Computed values

Q: What does RPBE give for rutile FeF2 (P42/mnm)?
A: The calculated bandgap is 0.55 eV.

Q: What does revPBE+D3 give for lithium thiogallate (LiGaS₂) (#33)?
A: The calculated bandgap is 3.28 eV.
When it is measured, the band gap is 4.15 eV.

Task: estimate the r2SCAN result for spinel cobalt chromite (#227).
Answer: Cr spin moment 2.40 μ_B

Q: What does PBEsol give for γ-Ni₃₁Si₁₂?
A: The cell volume per atom is 10.6 Å^3/atom.
Measurements on it find a volume of 11.01 Å³/atom (diffraction).

Task: estimate the BEEF-vdW result for K₃Ta₂AsSe₁₁ (#9).
Answer: formation energy per atom -0.73 eV atom⁻¹

Q: What does PBE0 give for cubic CoSe2 (Pa-3)?
A: The Co spin moment is 1.15 μ_B.

Q: What does r2SCANh give for magnesium tantalate (MgTa₂O₆) (#136)?
A: The cell volume per atom is 11.3 Å^3/atom.
In experiments on MgTa2O6 (P42/mnm), the volume is 11.38 Å³/atom (diffraction).

Task: estimate the rev-vdW-DF2 result for β-NaFeO2-type lithium thioindate.
Answer: calculated Eg^dir 2.14 eV
In experiments on it, the band gap is 3.57 eV (orthorhombic).

Task: estimate the B3LYP result for ZrTe₃O₈ (#206).
Answer: calculated Eg^dir 5.45 eV

Q: What does vdW-DF3-opt2 give for C15 TmPt₂?
A: The cell volume per atom is 18.2 Å^3/atom.
Experiment gives it a volume of 17.97 Å³/atom (diffraction).

Task: estimate the PBE0 result for perovskite strontium germanate.
Answer: elastic tensor component C33 335 GPa, elastic tensor component C44 162 GPa and elastic tensor component C66 162 GPa

Task: estimate the BEEF-vdW result for 2H-SnS2 (P-3m1).
Answer: cell volume per atom 25.6 Å^3/atom

Task: estimate the DD-RSH-CAM with spin-orbit coupling result for Ba₄Ga₄SnSe₁₂ (#114) (on the r2SCAN+rVV10 structure).
Answer: calculated bandgap 2.82 eV
Experimentally, it has a band gap of 2.16 eV (tetragonal).

Q: What does PBE+D3 give for zinc-blende cadmium telluride (#216)?
A: The Γ-point TO mode frequency is 141 cm⁻¹.
In experiments on it, the zone-centre TO phonon is 140.7 cm⁻¹ (300 K).

Task: estimate the vdW-DF2 result for Ru2TiGe (Fm-3m).
Answer: formation energy per atom -0.52 eV atom⁻¹

Q: What does vdW-DF2 give for α-NaVO3 (C2/c)?
A: The calculated bandgap is 2.98 eV.
When NaVO3 (C2/c) is measured, the band gap is 3.1 eV (powder, 295 K, diffuse reflectance).

Q: What does r2SCAN+rVV10 give for rock-salt europium selenide?
A: The Eu spin moment is 6.83 μ_B.
In experiments on EuSe (Fm-3m), the ordered moment is 6.96 μB (NaCl type, for Eu, extrapolated to 0 K).

Task: estimate the DD-r2SCANH result for Ba3Ho2P4S16 (Pbcn) (on the r2SCAN structure) (remark: 4f levels left out).
Answer: calculated bandgap 4.09 eV

Task: estimate the PBE result for YNiAl₂ (#63).
Answer: cell volume per atom 17.9 Å^3/atom

Q: What does PET-OMATPES (a learned potential that was trained on r2SCAN), at its own relaxed structure and not DFT's give for CsCl-type zirconium cobalt?
A: The formation energy per atom is -0.34 eV atom⁻¹.
When ZrCo (Pm-3m) is measured, the formation enthalpy is -71.6 kJ/mol (298 K, direct synthesis calorimetry).

Q: What does rVV10 give for alpha-dysprosium?
A: The elastic tensor component C33 is 87.4 GPa, the elastic tensor component C44 is 24.7 GPa and the elastic tensor component C66 is 25.0 GPa.
Measurements on it find a C33 of 78.6 GPa (single crystal), a C44 of 24.3 GPa (single crystal) and a C66 of 26.4 GPa (hexagonal, single crystal, 4.2 K).

Task: estimate the r2SCAN+D3 result for BiCuOSe (P4/nmm).
Answer: calculated Eg^dir 0.74 eV

Task: estimate the vdW-DF2 result for GdRu2 (P63/mmc).
Answer: Gd spin moment 6.99 μ_B and Ru spin moment 0.18 μ_B

Q: What does r2SCAN+D4 give for fcc iridium (#225)?
A: The unit cell dimension a is 3.835 Å.
In experiments on it, a = 3.83 Å.

Task: estimate the RPBE result for BiTeI (P3m1) (remark: it relaxed far from the starting structure; the highest polar mode's).
Answer: Γ-point TO mode frequency 141 cm⁻¹

Task: estimate the r2SCAN+rVV10 result for GdVO4 (I41/amd).
Answer: elastic tensor component C33 319 GPa, elastic tensor component C44 46.1 GPa and elastic tensor component C66 13.3 GPa

Task: estimate the r2SCANh result for CaTa₄O₁₁ (#182).
Answer: formation energy per atom -3.23 eV atom⁻¹

Q: What does r2SCAN+rVV10 give for LaPt (#63)?
A: The formation energy per atom is -1.24 eV atom⁻¹.
Experiment gives it a formation enthalpy of -199 kJ/mol (298 K, high temperature calorimetry).

Task: estimate the rev-vdW-DF2 result for zinc-blende InSb (F-43m).
Answer: longitudinal sound velocity 3.42 km s⁻¹, shear-wave speed 1.87 km s⁻¹ and Debye temp. 187 K
Experiment gives InSb (F-43m) a longitudinal speed of sound of 3.7 km/s, a transverse speed of sound of 1.91 km/s (293 K) and a Debye temperature of 200 K (calorimetric, limit at 0 K).

Task: estimate the BLYP result for orthorhombic strontium zirconate (#62).
Answer: formation energy per atom -3.45 eV atom⁻¹
In the lab, it shows a formation enthalpy of -1778.2 kJ/mol (298 K).

Task: estimate the HSE06 result for γ-copper(I) iodide (#216) (remark: without LO-TO splitting).
Answer: highest-frequency Γ mode without LO–TO splitting 122 cm⁻¹
As measured, it has a highest zone-centre phonon of 133 cm⁻¹ (single crystal, 80 K, Raman).

Task: estimate the vdW-DF-cx result for calcium hexaboride (CaB₆) (#221).
Answer: calculated bandgap 0.00 eV
In the lab, it shows a band gap of 1.15 eV (cubic hexaboride, single crystal, ARPES combined with RIXS and x-ray absorption).